Computed values

La$_{12}$Y$_{11}$BiO$_{48}$ in Cm, monoclinic | DFT (r2SCAN) | net magnetic moment μ: 0.00 Bohr magnetons per atom
NiAs2O6 in P-31m | DFT (r2SCAN) | elongation of the equilibrium crystal habit: 1 | energy of formation of a 5 nm nanocrystal: -1.223 eV atom⁻¹ | degree of sphericity of the equilibrium crystal habit: 0.92
ordered In$_{0.5}$GaAl$_{0.5}$O$_{3}$ in C2/c, monoclinic, Zn at an interstitial site ($\mathrm{Zn_{i}}$) | a hydrogen-like model (on r2SCAN's band mass) (remark: a hydrogen-like estimate) | E$_{C}$ − E$_{D}$: 0.04 eV | min(E$_{T}$ − E$_{V}$, E$_{C}$ − E$_{T}$) for the deepest defect level: 0.15 eV
BaHfB$_{2}$O$_{6}$ in R$\bar{3}$, rhombohedral | hybrid DFT (HSE06) | V/N: 13.1 A^3/atom [observed: BaHfB2O6 (R3c): volume = 13.00 Å³/atom (295 K, diffraction)]
IrMn$_{3}$Sc$_{2}$ in C2/m, monoclinic | DFT (r2SCAN) | energy of the FM state above the lowest magnetic order (collinear or noncollinear): 215 meV per magnetic atom
AsTe in Fm$\bar{3}$m, cubic | DFT (r2SCAN) | bulk elastic modulus: 68 GPa
orthorhombic Sr$_{2}$SiO$_{4}$ | r2SCAN+rVV10 | enthalpy of formation: -3.35 eV atom⁻¹ [observed: formation enthalpy = -2270.5 kJ/mol (298 K)]
(120)-oriented TiCd$_{7}$Hg$_{8}$O$_{16}$ surface in C2/m, monoclinic | DFT (r2SCAN) | VBM depth below vacuum: 4.57 eV